Computed values

We ran r2SCAN meta-GGA on MnNi$_{6}$Al [P4/mmm, tetragonal] and found that its largest atomic moment is 3.54 μB, its magnetisation is 0.85 T, its size of the spin polarisation at Fermi level is 21 % and its lead of parallel spins over the best other order is 26 meV per magnetic atom. Experiment gives MnNi6Al (alloy, Pm-3m) a saturation moment per atom of 0.4662 μB (vibrating sample magnetometer down to 4.2 K).
We ran r2SCAN meta-GGA on Ba3Ni6V2O8(AsO4)4 [P1] and found that its formation energy is -2.0 eV/atom.
We ran the RPA on the bulk modulus (on r2SCAN's orbitals) on Zn2SnS4 [I-42m] and found that its bulk modulus by the RPA is 44 GPa.
When V7O13 [P-1] is calculated with r2SCAN+U, the net magnetic moment is 0.5 μB/atom.
When ScTi$_{3}$N$_{4}$ [Cmmm, orthorhombic] is calculated with r2SCAN+DMFT at 600 K, the magnetic ions' share of the states at the poorer edge of the gap by DMFT, taken as 0 if there is no gap or a wide band sets it is 0.00 %.
We ran r2SCAN meta-GGA on the (10-11) facet of Mg-Al-Bi compound Mg₁₄AlBi [P-6m2] and found that its surface energy is 0.6 J/m2.
We ran r2SCAN meta-GGA on the cesium manganese hydride Cs₃MnH₅ [I4/mcm] and found that its volume is 24 Å³/atom.
When Sc$_{3}$CO$_{2}$ [Immm, orthorhombic] is calculated with r2SCAN meta-GGA, the shear modulus is 137 GPa and the Young's modulus is 329 GPa.
We ran diffusion Monte Carlo on cohesion (with LDA's fixed nodes) on SrAlSiN$_{3}$ [P2$_{1}$, monoclinic] and found that its cohesive energy by diffusion Monte Carlo is 5.52 eV per atom.
When Sr$_{2}$Ca(PO$_{4}$)$_{2}$ [R$\bar{3}$m, rhombohedral] is calculated with AFQMC on cohesion (with the RPA's size correction), the cohesive energy by AFQMC is 5.79 eV per atom and the share of the cohesive energy that comes from correlation is 33.7 %.
We ran HSE06 hybrid DFT on mullite-type Bi$_{2}$Ga$_{4}$O$_{9}$ and found that its calculated least direct gap is 4.28 eV. Experimentally, it has a band gap of 2.75 eV (powder).
We ran r2SCAN meta-GGA on FeGaAl [Pmmm] and found that its bulk modulus is 111 GPa.
When HfNb$_{2}$H$_{4}$ [I4$_{1}$/a, tetragonal] is calculated with derived from the RPA on formation and cohesion (on r2SCAN's orbitals), the formation energy per H atom by the RPA is -0.42 eV.
We ran r2SCAN meta-GGA on MgBe$_{2}$N$_{2}$ [P$\bar{3}$m1, trigonal] and found that its volume is 8 Å³/atom. In experiments on it, the volume is 7.70 Å³/atom (diffraction).
We ran r2SCAN meta-GGA on ReRh$_{2}$Pt$_{2}$ [I4/mmm, tetragonal] and found that its volume is 15 Å³/atom.
We ran r2SCAN+rVV10 on Ag$_{2}$HgSnSe$_{2}$S$_{2}$ [C2, monoclinic] and found that its density is 6.06 g/cm³, its energy above competing phases is 25 meV/atom and its cohesive energy is 3.02 eV/atom.
When the (110) surface of orthorhombic SiS2 [Ibam] is calculated with r2SCAN+rVV10, the ionization energy is 6.5 eV.
We ran DD-RSH-CAM with spin-orbit coupling on Zn2SiTe4 [I-42m] and found that its calculated excess of the least direct gap over the band gap by DD-RSH-CAM is 0.59 eV.
When the (110) ordered Mg$_{0.25}$Zn$_{0.75}$S surface [P$\bar{4}$3m, cubic] is calculated with r2SCAN+rVV10, the surface energy is 0.7 J/m2.
We ran r2SCAN meta-GGA on As$_{16}$S$_{17}$ [P1, triclinic] and found that its net magnetic moment is 0.0 μB/atom.
When CuC$_{6}$N$_{2}$H$_{16}$Br$_{4}$ [P$\bar{1}$, triclinic] is calculated with r2SCAN+rVV10 (remark: the magnetic order is undecided), the largest atomic moment is 0.51 μB, the magnetisation is 0.00 T and the lead of parallel spins over the best other order is 0.0 meV per magnetic atom.
When Sc$_{4}$Ni$_{3}$Pb$_{4}$ [R3, rhombohedral] is calculated with PBEsol+DMFT at 600 K with a fixed double counting, the magnetic ions' share of the states at the poorer edge of the gap by DMFT, taken as 0 if there is no gap or a wide band sets it is 0.00 %.
We ran HSE06 hybrid DFT on scheelite-type AgTcO$_{4}$ and found that its calculated band gap is 2.8 eV.
When BaMgFe$_{4}$O$_{7}$ [Cc, monoclinic] is calculated with r2SCAN+U, the formation energy is -2.0 eV/atom.
We ran r2SCAN meta-GGA on the (221) surface of YPd4Au3 [Pmma] and found that its work function is 4.4 eV.
We ran r2SCAN meta-GGA on KCoH3 [P63/mmc] and found that its formation energy is -0.2 eV/atom.
When AlSiTe [R$\bar{3}$m, rhombohedral] is calculated with r2SCAN meta-GGA, the calculated band gap is 1.3 eV.
We ran HSE06 hybrid DFT on ordered ZnSe$_{0.75}$S$_{0.25}$ [R3m, rhombohedral] and found that its Young's modulus is 78.9 GPa, its shear modulus is 30 GPa and its bulk modulus is 65 GPa.
We ran r2SCAN meta-GGA on Rh2MnSb [I4/mmm] (remark: the crystal is unstable) and found that its energy to give off solid Mn is 0.62 eV per Mn atom.
When the (110) BaTeS$_{3}$ surface [Pnma, orthorhombic] is calculated with r2SCAN+rVV10, the surface energy is 0.4 J/m2.
When ZrRuZn4 [Cmcm] is calculated with r2SCAN meta-GGA, the volume is 16 Å³/atom.
We ran HSE06 hybrid DFT on Na$_{2}$W$_{2}$O$_{7}$ [Cmc2$_{1}$, orthorhombic] and found that its calculated least direct gap is 3.86 eV and its calculated band gap with spin-orbit coupling is 3.53 eV.